Simulation summary

Formula  Symmetry  Case  Functional  Volume [Å^3/atom]  observed
As1 F6 N1 S2  C2/m, No. 12  -  HSE06+D3  16.4  -
Ru4 Ta2 W3  P-3m1, No. 164  -  BEEF-vdW  15.9  -
As5 B2 Ga2 In1  Imm2, No. 44  -  MACE-MPA-0 (machine-learned potential)  20.4  -
cobalt distannide (CoSn2)  I4/mcm, No. 140  under uniaxial strain of -2.25% in the [001] direction  PBEsol  17.5  unstrained CoSn2 (I4/mcm): volume 18.42 Å³/atom (diffraction)
Hf5Al2N3  R-3m  +0.5% uniaxial strain along [11-20]  r2SCAN  14.8  -
Co4 P4 S1 Se3  R3, No. 146  (11-20) biaxial strain, ε = +2%  r2SCAN  14.6  -
BaIrF6  R-3m  -  r2SCAN  14.7  BaIrF6 (R-3): volume 14.38 Å³/atom (293 K, diffraction)
LaSb2O4Cl  P4/mmm  -  MACE-MPA-0 (machine-learned potential)  17.0  -
S2 Se1 Sn5 Te2  R-3m, No. 166  at 4 gigapascals  TM  25.2  -
C6H8N8O8  C2/m, No. 12  -  r2SCAN+D3(BJ)  9.3  volume 9.69 Å³/atom (294 K, diffraction)
Sc1 Se3  Cmcm, No. 63  under uniaxial strain of +1.2% in the [010] direction  r2SCAN+D3(BJ)  21.2  -
Be1 Cd1 P4 Si1 Sn1  I-4, No. 82  -  HSE06  20.6  -
As2 Fe1 Hf4 Zr2  Amm2, No. 38  under uniaxial strain of -2% in the [010] direction  PBEsol  18.2  -
PbBi2Te2Se2  P2/m  +3% uniaxial strain along [100]  rev-vdW-DF2  32.3  -
Hf3 O8 Ti1  R-3m, No. 166  at 16 gigapascals  r2SCAN  9.8  -
mercury sulfide (HgS)  P42/mnm, No. 136  -  PBEsol  26.9  HgS (F-43m): volume 25.05 Å³/atom (diffraction)